Experimentally, KMgF3 (Pm-3m) has a highest zone-centre phonon of 457 cm⁻¹ (at room temperature, by far-infrared reflectivity, on a single crystal). We ran r2SCAN+D3(BJ)-ATM on perovskite KMgF3 (remark: without LO-TO splitting) and found that its highest optical phonon frequency at Γ is 486 cm^-1.
Measurements on ScN (Fm-3m) find a highest zone-centre phonon of 340.7 cm⁻¹ (film, spectroscopic ellipsometry). When cubic ScN is calculated with DFT-LDA (remark: without LO-TO splitting), the highest optical phonon frequency at Γ is 318 cm^-1.
We ran PET-OMAD-S (machine-learned potential) on rhombohedral N2 Si1 Zn1 (R3m) (+1.6% equibiaxial strain in (0001), other strain components zero) (remark: without LO-TO splitting) and found that its highest optical phonon frequency at Γ is 988 cm^-1.
When rhombohedral potassium yttrium fluoride (KYF4) (R-3m) (strained +3% in shear between [0001] and [1-100]) is calculated with DFT (PBE) (remark: without LO-TO splitting), the highest optical phonon frequency at Γ is 437 cm^-1.
We ran DFT (PBEsol) on orthorhombic ThAl intermetallic (Cmcm) (uniaxial [100] strain of +3.6%) (remark: without LO-TO splitting) and found that its highest optical phonon frequency at Γ is 346 cm^-1.
When unstrained KNbO3 (R3m) is measured, the highest zone-centre phonon is 600 cm⁻¹ (A1(TO) frequency). We ran PET-OMAD-S (machine-learned potential) on rhombohedral KNbO3 (R3m) (ε_biax = +1.6% in the (0001) plane) (remark: without LO-TO splitting) and found that its highest optical phonon frequency at Γ is 547 cm^-1.
When rhombohedral magnesium nickel oxide (MgNiO2) (R-3m) is calculated with DFT (PBE) (remark: without LO-TO splitting), the highest optical phonon frequency at Γ is 522 cm^-1.
We ran DFT (PBEsol) on orthorhombic Ge1 O4 Ti1 (Cmmm) (+1% equibiaxial strain in (010), other strain components zero) (remark: without LO-TO splitting) and found that its highest optical phonon frequency at Γ is 780 cm^-1.
When tetragonal B1 Ga1 P2 (P-4m2) is calculated with DFT-LDA (remark: without LO-TO splitting), the highest optical phonon frequency at Γ is 691 cm^-1.
We ran SevenNet-l3i5 (machine-learned potential) on rhombohedral silver tin carbide (Ag2Sn2C3) (R3m) (remark: without LO-TO splitting) and found that its highest optical phonon frequency at Γ is 550 cm^-1.
We ran EAM (force field) on monoclinic Fe2CoNi intermetallic (P2/m) (remark: without LO-TO splitting) and found that its highest optical phonon frequency at Γ is 314 cm^-1.
In experiments on LiCl (Fm-3m), the highest zone-centre phonon is 201 cm⁻¹ (film, far-infrared transmission). We ran DFT (PBEsol) on wurtzite LiCl (-2.4% equibiaxial strain in (0001), other strain components zero) (remark: without LO-TO splitting) and found that its highest optical phonon frequency at Γ is 409 cm^-1.
When hexagonal hafnium titanium boride (HfTiB4) (P6/mmm) is calculated with DFT (PBEsol) (remark: without LO-TO splitting), the highest optical phonon frequency at Γ is 867 cm^-1.
We ran PET-OMat-S (machine-learned potential) on Nb6C5N (C2/m) (remark: without LO-TO splitting) and found that its highest optical phonon frequency at Γ is 633 cm^-1.
We ran optB88-vdW on tetragonal Mg4 S1 Te3 (P-4m2) (ε_biax = -0.75% in the (001) plane) (remark: without LO-TO splitting) and found that its highest optical phonon frequency at Γ is 319 cm^-1.
We ran SevenNet-0 (machine-learned potential) on tetragonal barium zirconium titanium oxide (Ba2ZrTiO6) (P4/mmm) (remark: without LO-TO splitting) and found that its highest optical phonon frequency at Γ is 672 cm^-1.